First-principles data

r2SCAN gives VB (Pnma) an E_form of -0.91 eV per atom. When VB (Cmcm) is measured, the formation enthalpy is -138.49 kJ/mol (298 K).

PBEsol predicts that Li3As (P63/mmc) has a mean atomic volume of 15.7 Å³/atom. Measurements on it find a volume of 16.27 Å³/atom (diffraction).

PBEsol gives Cu2CdSiSe2Te2 (Fmm2) an isotropic shear modulus μ (Hill approximation) of 23.43 GPa, a Young's modulus (Voigt–Reuss–Hill average) of 62.34 GPa, a Poisson's ratio (Voigt–Reuss–Hill average) of 0.330, a longitudinal wave speed cL in a polycrystal of 4.015 km/s and a polycrystalline transverse sound velocity of 2.020 km/s.

PBEsol predicts that SrCdC2N4 (Cmcm) has an average high-frequency dielectric constant of 3.575 and a zero-frequency electronic refractive index (directional average) of 1.891.